Calculated properties

[HSE12] trigonal Ga₂MnPt₃ in #164 (remark: not the ground state; without LO-TO splitting): maximum zone-center phonon frequency (no LO-TO splitting) = 216 cm-1
[r2SCAN meta-GGA] rhombohedral CsErS₂ in #166: volume per atom = 28.7 Å³/atom
[LDA (VWN)] tetragonal Mo₅Nb₂W in #139: DOS within ~0.2 eV of EF = 0.499 states/eV per atom
[r²SCAN+rVV10] YGaI4 in C2/m: lowest ω_opt(Γ) (< 0 if imaginary) = 35.91 cm-1
[BEEF-vdW] orthorhombic C₃NRu₂Ti₂ in #65, on the lattice of Ti2Nb2C3N: calculated bandgap energy = 0.00 eV
[DFT (PBEsol)] RbAuICl in R3m: second-order elastic constant C44 = 0.05 GPa
[r2SCAN meta-GGA] Hg4Se2STe in Pm: volume per atom = 30.1 Å³/atom
[r²SCAN+D3(BJ)] monoclinic CuInO₈W₂ in #15: calculated bandgap energy = 0.82 eV
[r2SCAN meta-GGA] orthorhombic Ca₂CoN₂Ni in #47: DOS within ~0.4 eV of EF = 0.544 states/eV per atom
[TASK] NaLiIn2Se4 in I-4: me* = 0.39 mₑ
[DFT (PBEsol)] WCu5 in P-62m (remark: doubtful): unscreened plasma frequency along c = 3.092 eV
[r²SCAN+D3(BJ)-ATM] trigonal Pt₂Se₆Zr in #164: volume per atom = 22.9 Å³/atom
[DSH] tetragonal OSZn₂ in #122: calculated bandgap energy = 3.13 eV [experiment: ZnO0.5S0.5 (alloy): band gap = 2.6 eV (films by pulsed laser deposition and ALD)]
[HSEsol] orthorhombic FIOPb₂ in #67: volume per atom = 23.0 Å³/atom
[TM] orthorhombic AlN₆Sc₄Y in #38: volume per atom = 11.6 Å³/atom
[r2SCAN meta-GGA] scheelite-type yttrium orthovanadate: density = 4.781 g cm⁻³, avg. NN distance rNN = 1.827 angstrom, lattice parameter a = 5.028 angstrom, unit-cell parameter c = 11.20 angstrom, average distance between Y and its 8 nearest neighbours = 2.368 angstrom [experiment: a = 5.032, c = 11.233 Å (powder, synchrotron X-ray diffraction); YVO4 (I41/amd): density = 4.22 g/cm³ (298 K)]